CoMoTeO6 (P21212): theory against experiment

### Néel temperature
| source | value | notes |
|---|---|---|
| lab | 25 K | from the magnetic susceptibility, on a single crystal |
| r2SCAN+U+rVV10 | 18 K | calculated |

### Volume
| source | value | notes |
|---|---|---|
| lab | 12.94 Å³/atom | 150 K, diffraction |
| GGA-PBE | 14.03 Å³/atom | calculated |
| r2SCAN+rVV10 | 12.76 Å³/atom | calculated |
| r2SCAN+U+rVV10 | 12.84 Å³/atom | calculated |

### Static dielectric constant
| source | value | notes |
|---|---|---|
| lab | 10.07 | polycrystal, kHz capacitance |
| r2SCAN+U+rVV10 and HSE06 | 14.5 | calculated |